DFT results

At the CHGNet 0.3.0 (machine-learned potential) level, thortveitite-type magnesium diarsenate (+0.8% strain applied along the [100] axis) shows an atomic volume of 12.4 Å³ per atom. In the lab, unstrained Mg2As2O7 (C2/m) shows a volume of 11.77 Å³/atom (diffraction).

According to PBE+D3, hexagonal CsI (caesium iodide) (space group P6₃/mmc) (at 1 gigapascals) has a calculated min. direct gap of 3.963 eV. In the lab, CsI (Pm-3m) at ambient pressure shows an optical gap of 5.88 eV (9 K, three-photon spectroscopy).

According to PBE, an atomically thin sheet of TaSe₂ (tantalum(IV) selenide) has a D(E) averaged from about 0.2 eV below to about 0.2 eV above EF of 0.596 states/eV per atom.

At the PBE level, hexagonal NbMn₂ (space group P6₃/mmc) (ε = -1.5% along [112̄0], all other strain components zero) shows a nearest-neighbor distance averaged over all atoms of 2.488 Å, a smallest first-neighbour distance of manganese of 2.299 Å and a longest Mn–neighbour distance in the first coordination sphere of 2.459 Å.